How well do first-principles methods describe EuPdIn (Pnma)?

Volume
- calculated, DFT-r2SCAN: 23.65 Å³/atom
- calculated, PBE+U: 24.94 Å³/atom
- calculated, DFT-PBE: 24.1 Å³/atom
- measured: 23.71 Å³/atom (diffraction)

Band gap
- calculated, DFT-r2SCAN: 0.00 eV
- calculated, DFT-PBE: 0.00 eV
- measured: 0 eV (metallic, no gap)